Within DFT-HSE06, CaFe2O4-type SrIn2O4 is found to have a mean atomic volume of 13.2 Å^3/atom. Experiment gives SrIn2O4 (Pnma) a volume of 13.10 Å³/atom (diffraction). Hf1 Ir2 [I4_1/amd] was studied in DFT-r2SCAN, where its crystal density equals 19.52 g/cc, its formation energy with respect to competing phases equals -7 meV/atom, its E_coh equals 7.79 eV per atom and its density of states at the Fermi level equals 0.54 per eV per atom. Within DFT-r2SCAN, the (01-15) Co9 Ho1 Mg2 surface [R-3m] is found to have a WF of 3.71 eV. In2 Mg1 O4 [Imma] was studied in DFT-r2SCAN, where its mean atomic volume equals 12.5 Å^3/atom. Within DFT-r2SCAN, B1 Pt2 [P6_3/mmc] is found to have a current spin polarization P (majority minus minority) of 0.00 %. Within r2SCAN+rVV10, Dy2 In1 Ni2 [P4/mbm] is found to have a bulk modulus B_0 of 94 GPa. Within r2SCAN+rVV10, from the optical spectrum, Ti5O2 [C2/c] is found to have a plasma frequency of the conduction electrons of 1.84 eV. Within DFT-r2SCAN, K1 La1 Nb1 O6 Ti1 [F-43m] is found to have a crystal density of 5.53 g/cc, a formation energy with respect to competing phases of 40 meV/atom, an E_coh of 6.45 eV per atom and a density of states at the Fermi level of 0.22 per eV per atom.